rhombohedral TiSn$_3$O$_8$ (R-3, rhombohedral) was studied in MACE-MPA-0 (machine-learned potential) (remark: doubtful: the cell and its end members may not have kept one structure), where its alloy formation enthalpy from the Pa-3 parent compounds SnO$_2$ and TiO$_2$ equals 1.427 meV atom⁻¹. A neutral Si vacancy defect (Vac$_\text{Si}$) (next to 4 Si) in trigonal Si$_4$Ge$_3$Sn (P3m1, trigonal) (32-atom simulation cell) was studied in LDA, where its N(E) within ~0.4 eV of E$_F$ equals 0.183 states/eV per atom. Within PBE, Sn incorporated on the In sublattice (Sn$_\text{In}$) (site 2 of 2) in monoclinic ScAlIn$_2$N$_4$ (P2/m, monoclinic) (1 in every 8, with -1% equibiaxial strain parallel to (001) in the ordered crystal's frame) is found to have a lattice constant a of 5.469 angstrom, a unit cell dimension b of 3.170 angstrom, a lattice constant c of 5.582 angstrom, an average bond length at the dopant site (6 nearest neighbors) of 2.228 angstrom and a ΔV$_{atom}$/V$_{atom}$ of 0.663 %. the (110) CsCl-type TaMo surface (13.6 Å thick layer) was studied in PBE, where its vacuum work function equals 4.67 eV. A neutral Cs vacancy defect (Vac$_\text{Cs}$) (site 2 of 3) in trigonal Cs$_3$SbAsI$_9$ (P3m1, trigonal) (28-atom simulation cell) was studied in PBE, where its net spin magnetisation per cell equals 0.978 μ_B and its highest spin moment of any atom equals 0.061 μ_B. Within Stillinger-Weber (force field), rhombohedral Hg$_5$SSe$_2$Te$_2$ (R3m, rhombohedral) is found to have a B$_0$ of 49 GPa. monoclinic BiSbSeTe$_2$ (Pm, monoclinic) was studied in rev-vdW-DF2, where its formation energy from the elements equals -0.22 eV/atom. the (100) tetragonal BaCu$_2$PAs surface (I4mm, tetragonal) (6.1 Å thick layer) was studied in LDA, where its vacuum work function equals 4.11 eV. Within PBE, a neutral Fe vacancy in FePd (R-3m) (32-atom cell, Fe-rich) is found to have a ΔE$_f$ of 1.27 eV. Experiment gives bulk As2Se3 (phase not stated) a smallest direct gap of 2.0 eV (single crystal, 300 K, optical absorption). A sheet of As2Se3 (C2/m) (1 layer) was studied in PBE0@PBE, where its computed direct band gap equals 1.966 eV. Within MACE-MPA-0 (machine-learned potential), the (100) tetragonal SnSi$_2$Ge$_3$ surface (I-4m2, tetragonal) (8.1 Å thick hydrogen-passivated film) is found to have an E$_{surf}$ with the bulk solid and H$_2$ molecules as reference states of 0.194 J/m2. In the lab, C (graphene, P63/mmc) shows a work function of 4.6 eV (monolayer). Within LDA, a 2D slab of rhombohedral graphite (carbon) (2L) is found to have a vacuum work function of 4.53 eV. Within PBE, a neutral Ge vacancy defect (Vac$_\text{Ge}$) (site 1 of 2) in monoclinic GeSi$_2$N$_4$ (Pm, monoclinic) (28-atom simulation cell) is found to have a net spin magnetisation per cell of 4 μ_B and a highest spin moment of any atom of 0.696 μ_B. In the lab, SnS1.25Se0.75 (alloy, P-3m1) shows an optical gap of 1.71 eV (300 K, piezoreflectance). Sn4S5Se3 (P3m1) was studied in PBE+D3(BJ), where its computed band gap equals 0.89 eV. orthorhombic RbLaSi$_4$ (C222$_1$, orthorhombic) was studied in PET-OMat-S (machine-learned potential), where its formation energy from the elements equals -0.14 eV/atom. Cd4Se2STe (Pm) was studied in PBEsol, where its Voigt–Reuss–Hill shear modulus equals 15.67 GPa, its Young's modulus (Voigt–Reuss–Hill average) equals 42.69 GPa, its highest Γ-point phonon frequency of the simulation cell equals 262.3 cm^-1, its alloy formation enthalpy from the Pmm2 parent compounds Cd$_4$Se$_3$Te and Cd$_4$S$_3$Te equals 2.967 meV atom⁻¹, its Poisson's ratio from the Hill-averaged bulk and shear moduli equals 0.362 and its longitudinal sound speed in the polycrystalline material equals 3.601 km s⁻¹. A neutral C vacancy defect (Vac$_\text{C}$) in tetragonal MgCu$_2$ZrC$_2$ (P4/mmm, tetragonal) (24-atom supercell, referenced to the pure elements) was studied in MACE-MPA-0 (machine-learned potential), where its ΔE$_f$ equals -0.30 eV. Within PBE+U, orthorhombic Be$_2$Cd$_2$Se$_3$Te (Pmm2, orthorhombic) is found to have a conduction-band effective mass of 0.13 m₀. TlVC2 (R3m) was studied in LDA, where its computed band gap equals 0.27 eV. Within LDA, a neutral Ba vacancy defect (Vac$_\text{Ba}$) in trigonal BaSrPt$_2$As$_2$ (P-3m1, trigonal) (24-atom simulation cell) (remark: doubtful) is found to have a N(E) within ~0.4 eV of E$_F$ of 0.627 states/eV per atom. rhombohedral B$_6$P (boron subphosphide) (R-3m, rhombohedral) was studied in r2SCAN+D4, where its cell volume per atom equals 8.6 Å^3/atom. hexagonal LaPd$_5$ (P6/mmm, hexagonal) was studied in rev-vdW-DF2, where its N(E) within ~0.4 eV of E$_F$ equals 0.706 states/eV per atom. When HfZn2 (Fd-3m) is measured, a = 7.32 Å (diffraction). Within r2SCAN, C15 HfZn$_2$ is found to have a lattice constant a of 7.275 angstrom. A neutral Ge vacancy defect (Vac$_\text{Ge}$) (next to 2 Ge and 6 Pt) in monoclinic Pt$_8$Ge$_3$Si$_5$ (Pm, monoclinic) (32-atom simulation cell) was studied in PBE, where its N(E) within ~0.4 eV of E$_F$ equals 0.268 states/eV per atom. Within PBE+D3(BJ), a 2D slab of α-gallium germanium telluride (1 layer thick) is found to have a conduction band minimum below the vacuum level of 4.10 eV. A neutral Si vacancy defect (Vac$_\text{Si}$) (site 1 of 2) in orthorhombic GeSi$_3$O$_8$ (Cmmm, orthorhombic) (24-atom simulation cell) was studied in LDA (remark: doubtful: the moment doesn't fit the electron count, so bands are partly filled on this k-mesh), where its net spin magnetisation per cell equals 3.367 μ_B and its highest spin moment of any atom equals 0.425 μ_B. Within optB88-vdW, Cl substituting for Se (next to 3 W) in WTaSe2Te2 (P3m1) (1 in 8) is found to have a substitutional energy of 0.34 eV. orthorhombic ThP$_2$ (Pnma, orthorhombic) was studied in PBEsol, where its cell volume per atom equals 21.1 Å^3/atom. A sheet of TiIrBr6 (C2) (1 layer) was studied in LDA (remark: doubtful: it includes the strain energy of another functional's geometry), where its formation energy from the elements equals -1.00 eV/atom. Within PBEsol, trigonal LaYO$_3$ (lanthanum yttriate) (P3m1, trigonal) is found to have a formation energy from the elements of -3.52 eV/atom. Within PBE, the (110) zinc-blende mercury(II) selenide surface (6.6 Å thick layer) is found to have a conduction band minimum below the vacuum level of 4.68 eV. Measurements on CsCl (Pm-3m) find an ionisation energy of 7.71 eV (photoelectric threshold). Within revPBE, the (110) B2 caesium chloride surface (8.6 Å thick layer) is found to have a valence band maximum below the vacuum level of 5.28 eV.